Simulation summary

Calculations on CsCN (cesium cyanide) (space group R3m, No. 160) with WC yield a V/N of 24.1 A^3/atom. Calculations on Ti$_{2}$CO (space group P4/mmm, No. 123) with SevenNet-0 (machine-learned potential) yield a V/N of 10.1 A^3/atom. With TM, we obtain for Bi2VSbO8 (space group P2/c) (2 + 2 superlattice) a V/N of 13.2 A^3/atom. With SevenNet-0 (machine-learned potential), we obtain for NbMo4 (space group I4/m) a V/N of 16.4 A^3/atom. Calculations on Ti3Pt (space group Pm-3m) with r2SCAN yield a V/N of 16.1 A^3/atom. In the lab, Ti3Pt (Pm-3n) shows a volume of 15.91 Å³/atom (diffraction). With LDA, we obtain for Cu3FeSe2S2 (space group Cmm2) (1 + 1 superlattice) a V/N of 18.2 A^3/atom. Calculations on Cu3Au-type TiPt$_{3}$ with r2SCAN+SOC yield a V/N of 15.0 A^3/atom. As measured, it has a volume of 14.80 Å³/atom (diffraction). With HSE06, we obtain for LiIr$_{2}$Si (space group Fm-3m, No. 225) a V/N of 11.9 A^3/atom.